Zn2SnGeP4 [I-4] (+3.6% shear strain between [100] and [001]) was studied in PBEsol (remark: doubtful), where its static dielectric constant κ equals 14.
MgTiN$_2$ [R-3m, rhombohedral] was studied in r²SCANh, where its computed E$_g$ equals 1.3 eV.
LiLaS$_2$ [P-3m1, trigonal] was studied in PBEsol (remark: doubtful), where its hole conductivity effective mass (directional harmonic mean) equals 0.745 m_0.
Within PBEsol, CSi$_3$ [P-6m2, hexagonal] ((0001) biaxial strain, ε$_∥$ = +2.25%, ε$_⊥$ = 0) is found to have a lowest Γ-point phonon frequency excluding acoustic modes (imaginary reported as negative) of 81.57 cm⁻¹.
Within r²SCAN, BaSrLa$_4$Zn$_2$O$_{10}$ [I422, tetragonal] is found to have a lattice parameter a of 6.871 angstrom, a lattice parameter c of 11.50 angstrom, a density ρ of 6.552 g/cm³ and a mean nearest-neighbour (NN) spacing of 2.201 angstrom.
Within PET-OMat-S (machine-learned potential), Ga8AsN7 [P3m1] is found to have a volume per atom of 13 Å3/atom.
LiCd$_2$AlSe$_4$ [I-4, tetragonal] (at p = 4 GPa) was studied in r²SCAN, where its lowest Γ-point phonon frequency excluding acoustic modes (imaginary reported as negative) equals 43.91 cm⁻¹, its mean electronic dielectric constant ε$_∞$ equals 5.474, its static refractive index n(0) averaged over directions equals 2.340 and its birefringence Δn (n$_e$ − n$_o$) equals -0.038.
When AgAlS2 (P3m1) is measured, the volume is 18.14 Å³/atom (diffraction). silver aluminium sulfide [P3m1, trigonal] was studied in PBEsol, where its volume per atom equals 18 Å3/atom.
LiGaSTe [I2$_1$2$_1$2$_1$, orthorhombic] was studied in r²SCAN+D3(BJ)-ATM, where its computed smallest direct gap equals 2.631 eV.
Ti$_4$GaC$_2$Se [P-6m2, hexagonal] was studied in PBEsol (remark: without LO-TO splitting), where its top zone-centre optical mode equals 635 cm⁻¹.
Within PBEsol, BaLa$_2$Cu [P4mm, tetragonal] is found to have a volume per atom of 32 Å3/atom.
Within PET-OMAD-S (machine-learned potential), ZnVN$_2$ [R-3m, rhombohedral] is found to have a bulk modulus of 243 GPa.